{"compound": "tetragonal TaYBa2O6", "space_group": "No. 87", "measured": "TaYBa2O6 (Fm-3m): band gap 4.6 eV (powder, diffuse reflectance)", "method": "HSE06", "computed bandgap energy [eV]": 5.1}